trigonal ordered In$_{0.5}$Al$_{0.5}$P$_{0.25}$As$_{0.75}$ (#156); LDA; atomic volume: 24.1 Å3/atom
tetragonal ordered In$_{0.25}$Ga$_{0.75}$N (#115), +0.75% uniaxial strain along [100]; GGA-PBEsol; atomic volume: 12.3 Å3/atom
orthorhombic ordered W$_{0.5}$Mo$_{0.5}$Pt (#65); MS2; atomic volume: 15.0 Å3/atom
triclinic Cd4 S1 Se2 Te3 Zn2 (#1), +2% biaxial strain in the (100) plane; MACE-MPA-0 (machine-learned potential); atomic volume: 30.9 Å3/atom
rhombohedral Cu3 Se2 (#155); vdW-DF3-opt2; atomic volume: 16.6 Å3/atom [experiment: Cu3 Se2 (P-421m): volume 17.54 Å³/atom (diffraction)]
tetragonal O4 Si1 Zn2 (#121), +0.5% uniaxial strain along [001]; LDA+U; atomic volume: 11.1 Å3/atom [experiment: unstrained O4 Si1 Zn2 (R-3): volume 12.52 Å³/atom (diffraction)]
CdZnIn4O8 (R3m), +0.8% biaxial strain in the (0001) plane; HSE; atomic volume: 13.3 Å3/atom
hexagonal Cu2 Ta1 Ti1 (#187); PET-OMAD-S (machine-learned potential); atomic volume: 14.5 Å3/atom